Calculated properties

The (100) surface of Cs3K(TeO3)2 [P-1] was studied in HSE06, as a correction to r²SCAN+rVV10 (remark: about 0.7 eV less on a face of like energy), where its ionisation energy by HSE06 equals 5.30 eV and its electron affinity by HSE06 equals 0.74 eV. BeFe2 [I4/mcm] was studied in r²SCAN, where its net magnetic moment equals 1.64 μB/atom. potassium trichlorostannate (KSnCl3) [P2_12_12_1] was studied in derived from HSE06, and from the study of self-trapping (r²SCAN+rVV10, with the carrier's self-interaction removed), where its calculated band gap less the depth of the self-trapped hole's level equals 1.91 eV. The (010) surface of BaCdSiSe4 [I222] was studied in band alignment (HSE06, as a correction to r²SCAN+rVV10), where its margin for making hydrogen at pH 7 by HSE06 equals 0.68 eV, its margin for making oxygen at pH 7 by HSE06 equals 0.94 eV and its limiting margin for splitting neutral water by HSE06 at the most stable face equals 0.68 eV. The (100) surface of CuTiRuO6 [Cmmm] was studied in r²SCAN, where its work function equals 6.80 eV. Al44MgSi14Th [P4/m] was studied in r²SCAN, where its volume equals 16.2 Å³/atom. Within r²SCAN+U, Ca4Ni3O28P8V [P1] is found to have a calculated band gap of 1.85 eV. Within DD-r²SCANH with spin-orbit coupling, B2N8Zn9 [P2_13] is found to have an excess of the least direct gap over the band gap by DD-r2SCANH of 0.00 eV. A neutral Cu vacancy in Cs3Cu6Ti2ReTe4Se8 [P1] (Cu-rich) was studied in r²SCAN, where its formation energy equals 0.84 eV. Within r²SCAN, Tb3Cu3AlSi2 [Cmc21] is found to have a density of 7.30 g/cm³, an energy above competing phases of 41 meV/atom and a states at Fermi level of 0.30 per eV per atom. O4V2Zr [P3_121] was studied in r²SCAN, where its density equals 5.39 g/cm³, its energy above competing phases equals 138 meV/atom and its cohesive energy equals 6.53 eV/atom. yttrium oxide (Y2O3) [P4_2/nmc] was studied in r²SCAN, where its volume equals 15.4 Å³/atom. As measured, Y2O3 (Ia-3) has a volume of 14.87 Å³/atom (diffraction). C17CsSc22 [P-1] was studied in a learned potential, on a structure that the potential relaxed and DFT didn't, where its volume by a learned potential, on a structure that it relaxed and DFT didn't equals 15.46 Å³ per atom, its formation energy by a learned potential, on a structure that it relaxed and DFT didn't equals -0.504 eV per atom and its energy above rivals by a learned potential, on a structure that it relaxed and DFT didn't equals 119 meV per atom. the Al5Mn7Ni8(11-20) surface [R3m] was studied in r²SCAN, where its surface energy equals 1.80 J/m2. NiInO3 [R3] was studied in r²SCAN, where its formation energy equals -1.35 eV/atom. the Ca3Ga3O14SbSi2(10-10) surface [P321] was studied in r²SCAN, where its surface energy equals 1.06 J/m2. N20Sc4Zr15 [R-3m] was studied in r²SCAN, where its volume equals 12.0 Å³/atom. hexagonal close-packed nickel was studied in OFR2, where its volume equals 10.4 Å³/atom. Measurements on Ni (Fm-3m) find a volume of 10.94 Å³/atom (diffraction). the GeSbTi(113) surface [P4/nmm] was studied in r²SCAN, where its surface energy equals 1.12 J/m2. Within optB86b-vdW, BiTh [P4/nmm] is found to have a volume of 33.3 Å³/atom. CsYO2 [P63/mmc] was studied in HSE, where its formation energy equals -2.70 eV/atom. Within r²SCAN+rVV10, AsGeO7Sb [P2_1] is found to have an electrons' distance to the next band at their edge of 2.55 eV, a holes' least distance to the next band, among the states near their edge of 0.00 eV, a hole mass in the lightest direction of 3.69 mₑ, a hole mass in the heaviest direction of 43.6 mₑ, a distance from the holes' edge to the other spin's of 0.00 eV and a holes' distance to the next band at their edge of 0.29 eV. Within r²SCAN, Ni2SnY5 [I4/mcm] is found to have a formation energy of -0.46 eV/atom. Within the study of adsorption in HSE06 (starting from r²SCAN's structures), the AgCuMgS4Si(110) surface [I-4] is found to have an adsorption energy of CO by HSE06 of -0.59 eV. C2Nd16O23 [P1] was studied in r²SCAN, where its volume equals 17.1 Å³/atom. A (11-20) slab of lithium chromate (Li2CrO4) [R-3] (NSP calculation) was studied in r²SCAN+U, where its surface energy equals 0.44 J/m2. Within r²SCAN, Mg2N2Ti3 [R-3m] is found to have a density of 3.71 g/cm³, an energy above competing phases of 48 meV/atom, a cohesive energy of 5.01 eV/atom and a states at Fermi level of 0.32 per eV per atom. Within r²SCAN, BaV4C4 [P-42m] is found to have a formation energy of -0.33 eV/atom. Within r²SCAN, nepheline (AlNaO4Si) [P6_3] is found to have a density of 2.68 g/cm³, an energy above competing phases of 6 meV/atom and a cohesive energy of 5.93 eV/atom. Measurements on it find a density of 2.623 g/cm³ (nepheline, 293 K). O9Ti5 [Cm] was studied in r²SCAN, where its shear modulus equals 68 GPa and its Young's modulus equals 181 GPa. Within r²SCAN, Al4As2CsIr8Zn2 [P4/mmm] is found to have a formation energy of -0.63 eV/atom. Within HSE, OSe3Si2 [P-4n2] is found to have a calculated band gap of 3.10 eV.